DFT results

LDA run on KSO₄ (space group P-1, No. 2), F-on-O substitution (site 4 of 4), sublattice concentration 1/16 finished: net spin moment of the cell = 1 μB, largest spin moment on one atom = 0.383 μB
LDA run on MoGeO₄ (space group I4₁md, No. 109) finished: net magnetic moment = 0.19 μB per atom
r2SCAN run on calcium zinc arsenide (CaZnAs) (space group C2/m, No. 12), (110) surface, 11.6 Å slab finished: mean distance to the nearest neighbour = 2.614 Å, distance between the film's outermost nuclei = 10.34 Å, shortest distance between two atoms = 2.417 Å
SG4 run on Nb₂WCu₂Al₄ intermetallic (space group Cm, No. 8) finished: density of states within about 0.4 eV of the Fermi level = 0.616 states/eV per atom
PET-MAD-S 1.6+D3(BJ) (machine-learned potential) run on francium lutetium selenide (FrLuSe₂) (space group R-3m, No. 166) finished: formation energy = -1.86 eV per atom
LC-ωPBE run on CdCoC₂O₆ (space group R-3, No. 148), neutral Cd on the Co site, 40-atom supercell finished: computed gap between filled and empty levels = 10.07 eV, net spin moment of the cell = 9 μB, largest spin moment on one atom = 2.701 μB
r²SCAN+D3(BJ) run on ZrSeTe (space group Cm, No. 8), Cl-on-Te substitution (site 1 of 4), sublattice concentration 1/12 finished: substitution energy = -1.42 eV
r2SCAN run on Ba₂Sr₃Al₅Sn intermetallic (space group P-6m2, No. 187) finished: lattice constant a = 5.925 Å, lattice constant c = 10.95 Å
r2SCAN run on KNaPuCl6 (space group Cm) (remark: doubtful: the cell isn't fully relaxed) finished: formation energy = -2.15 eV per atom
HSEsol run on InSb₃SeSTe₄ (space group Pm, No. 6) finished: computed band gap = 0.59 eV
HSE06 run on Al₂AsSb(010) (space group Pmc2₁, No. 26), 14.4 Å slab finished: mean distance to the nearest neighbour = 2.516 Å, distance between the film's outermost nuclei = 12.58 Å, shortest distance between two atoms = 2.484 Å
r²SCAN-L run on Zr₅Ru intermetallic (space group P4/mmm, No. 123) finished: density of states within about 0.4 eV of the Fermi level = 1.137 states/eV per atom
MACE-MPA-0 (machine-learned potential) run on Sr5S4Se (space group C2/m) finished: lowest optical phonon at the zone centre (negative if imaginary) = 73.37 cm⁻¹
PET-OMat-S (machine-learned potential) run on niobium titanium carbide (Nb₅TiC₆) (space group C2/m, No. 12) (remark: without LO-TO splitting) finished: highest zone-center phonon frequency = 646 cm⁻¹
r2SCAN run on MgY2Ag (space group Fm-3m) finished: lattice constant a = 7.427 Å
HISS run on K₂PbSSe(010) (space group P2₁/m, No. 11), 4.3 Å slab finished: ionization potential = 4.66 eV
BEEF-vdW run on LaCuZnGa₂ intermetallic (space group I-4m2, No. 119), (100) surface, 4.3 Å slab finished: work function = 4.04 eV
HSE06+D3 run on SbSeCl (space group C2/m) finished: volume = 28.3 Å³ per atom
r2SCAN run on CrCo2Zn2 (space group I4/mmm), Mn substituting for Cr, 1 in 5 finished: lattice constant a = 2.575 Å, lattice constant c = 17.36 Å, mean distance from the doped site to its 12 nearest neighbours = 2.447 Å, change in volume per atom = -0.349 %
r2SCAN run on rammelsbergite (NiAs2) (space group Pnnm) finished: density of states within about 0.2 eV of the Fermi level = 0.376 states/eV per atom
LDA run on copper tin telluride (Cu₂SnTe₃) (space group Imm2, No. 44) finished: density of states within about 0.2 eV of the Fermi level = 0.150 states/eV per atom
PBEsol run on ScCr2Te4 (space group C2/m), (001) surface, 18.4 Å film finished: density of states within about 0.2 eV of the Fermi level = 0.580 states/eV per atom, spin polarisation near the Fermi level = 52.08 %, largest spin moment on one atom = 3.437 μB
PBEsol run on nickel zirconium germanide (Ni₂Zr₂Ge₃) (space group Cmcm, No. 63) finished: volume = 15.4 Å³ per atom
SG4 run on PtTeSe₄, 2D sheet finished: electron affinity = 4.37 eV
PET-MAD-S 1.6 (machine-learned potential) run on yttrium aluminum nitride (Y₃AlN) (space group Cmcm, No. 63), (110) surface, 6.8 Å slab finished: surface energy = 1.19 J/m²
PBEsol run on Pd3Al (space group I4/mcm), Ge substituting for Al, 1 in 8 finished: substitution energy = 0.70 eV
HISS run on cesium sodium titanium fluoride (Cs₂NaTiF₆) (space group Fm-3m, No. 225), (110) surface, 12.3 Å slab finished: largest spin moment on one atom = 0.784 μB
MACE-MPA-0 (machine-learned potential) run on indium vanadate (InVO₄) (space group I4₁/a, No. 88) finished: bulk modulus = 129 GPa [lab value: InVO4 (Cmcm): bulk modulus = 69 GPa (powder, synchrotron X-ray diffraction in a diamond-anvil cell)]
PET-OMAD-S (machine-learned potential) run on BeMg2SeS2 (space group Cm) finished: shear modulus (Hill average) = 19.36 GPa, Young's modulus (Hill average) = 52.39 GPa, highest zone-centre vibration of the computed cell = 577.2 cm⁻¹, Poisson's ratio (Hill average) = 0.353, longitudinal speed of sound in a polycrystal = 5.627 km/s, transverse speed of sound in a polycrystal = 2.682 km/s
r2SCAN run on magnesium cadmium sulfide (MgCd₇S₈) (space group P3m1, No. 156) finished: lattice constant a = 8.295 Å, lattice constant c = 6.736 Å
r2SCAN run on NbPt (space group P4/mmm) finished: density of states within about 0.4 eV of the Fermi level = 0.583 states/eV per atom
r2SCAN run on Zr₅Ga₃ intermetallic, (101) slab, with a thickness of about 7 Å finished: density of states within about 0.2 eV of the Fermi level = 1.182 states/eV per atom